Computed values

LDA run on ordered NiIn0.5Al0.5 (space group P4/mmm) finished: lowest optical-branch frequency at the BZ center (negative for an imaginary mode) = 55.93 cm^-1
LAK run on cubic NSc, +3.6% biaxial strain in the (001) plane finished: mean atomic volume = 12.3 Å³/atom [observed: unstrained NSc (Fm-3m): volume 11.39 Å³/atom (diffraction)]
GGA-PBE run on příbramite (CuSbSe2) (space group Pnma), +3% biaxial strain in the (001) plane finished: average electron effective mass = 0.24 m_e
GGA-PBEsol run on InGa3Al2N6 (space group Cm), -1% uniaxial strain along [010] finished: mean atomic volume = 11.6 Å³/atom
PET-MAD-S 1.6 (machine-learned potential) run on ordered Al1.75In0.25NP (space group Cm), +2% biaxial strain in the (010) plane finished: E_strain = 9.523 meV/atom, mean in-plane normal stress in the tension-positive convention = 4.874 GPa
PET-MAD-S 1.6+D3(BJ) (machine-learned potential) run on AlB3P4 (space group Imm2) (remark: doubtful: it relaxed to a cell whose proportions differ from the given one's by over 8%; without LO-TO splitting) finished: top zone-centre optical mode = 1049 cm^-1
PET-MAD-S 1.6 (machine-learned potential) run on SrCuZnGe2 (space group I-4m2), +0.75% biaxial strain in the (001) plane finished: mean atomic volume = 19.3 Å³/atom
MACE-MPA-0 (machine-learned potential) run on intermetallic CrAl5 (space group P6322) finished: ΔEf = -0.05 eV/atom